When orthorhombic Ca2InAlO5 (space group Cmc21) is calculated with r2SCAN, the average volume per atom is 12.1 Å³/atom.
When CsNpTeSe (space group R3m) is calculated with r2SCAN+rVV10, the average volume per atom is 37.5 Å³/atom.
When monoclinic Mg3FeO4 (space group P21/m) is calculated with r2SCAN+U, the average volume per atom is 9.6 Å³/atom.
We ran r2SCAN+rVV10 on monoclinic Li2UTe3 (space group C2/m) and found that its average volume per atom is 28.1 Å³/atom.
We ran r2SCAN+rVV10 on triclinic C8H3Br2NO2 (space group P-1) and found that its average volume per atom is 13.2 Å³/atom.
We ran r2SCAN+U on triclinic CoRuF6 (space group P1) and found that its average volume per atom is 12.1 Å³/atom.
When NbV5Mo2 (space group I4/mmm) is calculated with r2SCAN, the average volume per atom is 14.5 Å³/atom.
We ran r2SCAN on orthorhombic SrRu3Sn6 (space group Cmcm) and found that its average volume per atom is 23.4 Å³/atom.
We ran r2SCAN on tetragonal BaPt2GaSi (space group P4/nmm) and found that its average volume per atom is 20.3 Å³/atom.
We ran r2SCAN on MgNiPtGa (space group I-4m2) and found that its average volume per atom is 13.8 Å³/atom.
We ran r2SCAN on orthorhombic Mn2FeAl (space group Imm2) and found that its average volume per atom is 12.9 Å³/atom.
When tetragonal Ni2Cu7Zn3 (space group I4/mmm) is calculated with r2SCAN, the average volume per atom is 11.7 Å³/atom.
We ran r2SCAN+rVV10 on triclinic C6H5N2Cl (space group P-1) and found that its average volume per atom is 11.2 Å³/atom. As measured, it has a volume of 12.61 Å³/atom (123 K, diffraction).
When rhombohedral BaF3 (space group R-3m) is calculated with r2SCAN, the average volume per atom is 15.1 Å³/atom.
When triclinic LaCuFeO4(O2) (space group P1) is calculated with r2SCAN+U, the average volume per atom is 13.8 Å³/atom.
When orthorhombic CaAu6Zn6 (space group Immm) is calculated with r2SCAN, the average volume per atom is 16.7 Å³/atom.
We ran r2SCAN on monoclinic Cu3SnSe2S2 (space group C2) and found that its average volume per atom is 20.7 Å³/atom.
We ran r2SCAN on triclinic Na2Mo4O13 (space group P-1) and found that its average volume per atom is 13.8 Å³/atom.
When rhombohedral CsMgMn2I8 (space group R-3) is calculated with r2SCAN+U+rVV10, the average volume per atom is 38.9 Å³/atom.
We ran r2SCAN on monoclinic Ba3Ni2Zn4 (space group C2/m) and found that its average volume per atom is 25.2 Å³/atom.
When Sr4ZnTi3O12 (space group Im-3m) is calculated with r2SCAN, the average volume per atom is 12.1 Å³/atom.
When orthorhombic NiSBr (space group Pmmn) is calculated with r2SCAN+rVV10, the average volume per atom is 19.9 Å³/atom.
We ran r2SCAN on trigonal K3CdNp2O9 (space group P-3m1) and found that its average volume per atom is 15.3 Å³/atom.
When orthorhombic RbFeScS3 (space group Cmcm) is calculated with r2SCAN, the average volume per atom is 23.6 Å³/atom.
We ran r2SCAN+U on NdCu3Ru4O12 (space group Im-3) and found that its average volume per atom is 10.5 Å³/atom. Measurements on it find a volume of 10.36 Å³/atom (diffraction).
We ran r2SCAN on monoclinic Sr2Ru3B5 (space group C2) and found that its average volume per atom is 14.5 Å³/atom.
When Ba3Si (space group Pnma) is calculated with r2SCAN+rVV10, the average volume per atom is 44.0 Å³/atom.
When monoclinic C4H5ErN2O7S (space group P21/c) is calculated with r2SCAN+rVV10, the average volume per atom is 10.0 Å³/atom. Measurements on it find a volume of 10.30 Å³/atom (293 K, diffraction).
We ran r2SCAN+U on trigonal Ba3MnPu2O9 (space group P321) and found that its average volume per atom is 15.5 Å³/atom.
When Y3Co4Ge4 (space group Immm) is calculated with r2SCAN, the average volume per atom is 17.2 Å³/atom.
When monoclinic Ag6Au2Al (space group C2/m) is calculated with r2SCAN, the average volume per atom is 17.2 Å³/atom.
When orthorhombic Pd6Cu5Ag (space group Cmmm) is calculated with r2SCAN, the average volume per atom is 13.8 Å³/atom.